First-principles data

According to HSE06@PBE, Ga₂AlN₃ (P3m1, No. 156) has a theoretical lowest direct bandgap of 3.435 eV. In experiments on Ga2AlN3 (alloy, P63mc), the band gap is 4.09 eV (film, photoluminescence peak). According to r2SCAN+D3(BJ), AsI₃ (R-3, No. 148) has a theoretical VBM–CBM gap of 2.36 eV. In the lab, it shows a band gap of 2.31 eV (90 K, indirect, optical absorption). According to DFT (r2SCAN), CoPd (C2/m, No. 12) has a net magnetic moment μ of 1.18 μB per atom. Experiment gives CoPd (phase not stated) a saturation moment per atom of 1.16 μB. At the DFT-PBEsol level, WMo₃N₂ (Imm2, No. 44) (+1.5% biaxial strain in the (001) plane) shows a d_max from W to its first coordination shell of 2.130 Å and an ε⊥ (normal to the (001) plane) of -2.412 %. According to SevenNet-0+D3(BJ) (machine-learned potential), RbKSn₂O₃ (R-3m, No. 166) (+1% biaxial strain in the (0001) plane) has a V/N of 22.1 Å^3/atom. According to DFT-PBE, PdAu (R-3m, No. 166) (-0.5% biaxial strain in the (10-10) plane) has a density of states N(E) averaged over approximately EF ± 0.2 eV of 0.638 states/eV per atom, an average vF of 5.187 10⁵ m/s, an E(ε) − E(0) of 0.556 meV atom⁻¹ and a mean in-plane stress σ∥ (positive = tensile) of -1.040 GPa. According to GW (G₀W₀@PBE), Si₂TiO₆ (I4/mmm, No. 139) has a theoretical lowest direct bandgap of 1.474 eV. At the GFN1-xTB (tight binding) level, Si₂CN₄ (Aea2, No. 41) (+2% biaxial strain in the (001) plane, other dimensions held) (remark: doubtful) shows a hole effective mass mh* harmonically averaged over directions of 2.799 mₑ. At the MACE-MPA-0 (machine-learned potential) level, MgGeO₃ (R32, No. 155) (-1.6% biaxial strain in the (11-20) plane) shows a V/N of 9.8 Å^3/atom. When unstrained MgGeO3 (C2/c) is measured, the volume is 10.88 Å³/atom (293 K, diffraction). According to DFT-PBE, Cu₂InAlO₄ (P2/m, No. 10) (+1.5% uniaxial strain along [010]) has a theoretical lowest direct bandgap of 1.031 eV. At the SevenNet-l3i5 (machine-learned potential) level, NiPdGe₂ (Pmn2₁, No. 31) shows a V/N of 15.1 Å^3/atom. According to BLYP+D3, InGaP2 (P3m1) has a ΔHf of -0.38 eV per atom. According to DFT (LDA), Ag3Cu3Sn2 (Pmm2) (remark: without LO-TO splitting) has a highest Γ-point phonon frequency of 193 1/cm. At the rigid-ion Morse (force field) level, theta-Al₂O₃ (+1.5% uniaxial strain along [010]) shows an E(ε) − E(0) of 1.871 meV atom⁻¹ and a longitudinal stress in uniaxial tension (+) or compression (−) of 4.398 GPa. At the DFT (r2SCAN) level, MgGeN₂ (R3m, No. 160) shows a V/N of 11.9 Å^3/atom. According to GW (G₀W₀@PBEsol), CaZnO2 (P3m1) has a theoretical lowest direct bandgap of 3.225 eV. According to DFT-PBEsol, SnGeSi2O8 (I-4m2) has a theoretical VBM–CBM gap of 1.63 eV. At the DFT (r2SCAN) level, Au₃CuIn₂ (P-6m2, No. 187) (at 12 GPa) shows a density of states N(E) averaged over approximately EF ± 0.2 eV of 0.171 states/eV per atom. According to DFT (r2SCAN), CdZnS₂ (P-4m2, No. 115) (at 4.5 GPa) has a V/N of 21.1 Å^3/atom. At the DFT-PBE level, AuCuSn₂ (P-3m1, No. 164) (+1.6% biaxial strain in the (0001) plane) shows an ε⊥ (normal to the (0001) plane) of -0.950 %. According to RPBE+D3, Li₂LaCd (Fm-3m, No. 225) has a theoretical VBM–CBM gap of 0.00 eV. At the PET-OMAD-S (machine-learned potential) level, V2C (P-3m1) shows a bulk modulus B of 218 GPa. According to DFT-PBE, Ta₃Ru₅B₂ (P4/mbm, No. 127) (-3.6% uniaxial strain along [110]) has a V/N of 13.2 Å^3/atom. At the DFT-PBE level, Ba₃Hf₂SnO₉ (Pmmm, No. 47) (on the lattice of Ba3Ti2SnO9) shows a ⟨dNN⟩ of 2.210 Å and an average Hf-site bond length (5 nearest neighbors) of 2.048 Å.